crystal, symmetry, case, functional, remark, result, experiment
HgCdSSe, R3m, "neutral vacancy on the Cd sublattice, cell size N_atoms = 28", revPBE+D3(BJ), "doubtful: the moment doesn't fit the electron count, so bands are partly filled on this k-mesh", total spin magnetic moment of the cell 0.788 Bohr magnetons; highest spin magnetic moment among all atomic sites 0.163 Bohr magnetons, -
α-TiBr3, -, "sheet, 1 ML", PBE+D3(BJ), -, E_form -1.37 eV per atom, -
GeSiO3, R-3, -, rev-vdW-DF2, -, hole conductivity effective mass (directional harmonic mean) 0.592 m₀, -
FeAl (110), Pm-3m, 4.0 Å thick, LDA, -, total magnetic moment per atom 0.93 μB/atom, -
epsilon-Fe3Ge (0001), -, 4.2 Å thick, PBEsol, -, vacuum work function 4.83 eV, -
ZnTe, F-43m, "(110) surface, 10.6 Å film", LDA, -, IP 5.27 eV, ionisation energy = 5.76 eV ((110) face)
NbNiSi, P42/mmc, "(101) surface, 13.2 Å film", AM05, -, vacuum work function 3.12 eV, -
NiAs-type SnPt, P63/mmc, -, PBEsol, -, E_form -0.60 eV per atom, "formation enthalpy = -117.2 kJ/mol (298 K, direct calorimetry)"
TaSiC2, P-4m2, -, PBE, -, electronic DOS in a window of about ±0.4 eV centered on the Fermi energy 0.513 states/eV per atom, -
GaAlN2, P3m1, -, r2SCAN+D3(BJ), -, calculated widest band gap in the vicinity of the Fermi level 3.420 eV; calculated occupied-unoccupied gap 3.420 eV, -
MgZn2Cd3O6, Cm, -, mBJ, -, CBM effective mass 0.33 m₀, -
Al5Zn2 (100), C2/m, 9.4 Å thick, PBE, -, vacuum work function 3.99 eV, -